First-principles data

crystal  space group  case  experiment  theory  remark  result
C3H5NTe2  P-1  -  -  rVV10  doubtful  mh* (harmonic average over directions) 2.167 m₀
Co3PtCu2  Amm2  -  -  EAM (force field)  -  incompressibility 172 GPa
C5H9NO3S  P1  at p = 1.5 GPa  C5H9NO3S (P1) at ambient pressure: volume 9.70 Å³/atom (298 K, diffraction)  HSE06+D3(BJ)  -  average volume per atom 8.5 Å³/atom
CdI2-type GeS2  -  -  -  r2SCAN+D3(BJ)  doubtful  ΔE (vs. P3121 phase) 29.23 meV/atom